First-principles data

Q: What does PBE+U give for Ag2Hf2MnF14 (space group C2/m, #12)?
A: The mean atomic volume is 15.2 Å³ per atom.

Task: estimate the PET-OMat-S (machine-learned potential) result for GeSi4C5 (space group P3m1).
Answer: lowest ω_opt(Γ) (< 0 if imaginary) 131.1 cm⁻¹

Q: What does PBE+U give for K3NaCo2F8 (space group P-3m1, #164)?
A: The formation energy from the elements is -2.69 eV per atom.

When unstrained Ta5Si3 (I4/mcm) is measured, the volume is 15.44 Å³/atom (diffraction).
Q: What does PET-OMat-S (machine-learned potential) give for α-pentatantalum trisilicide (space group I4/mcm, #140) (-0.8% biaxial strain in the (001) plane)?
A: The mean atomic volume is 15.9 Å³ per atom.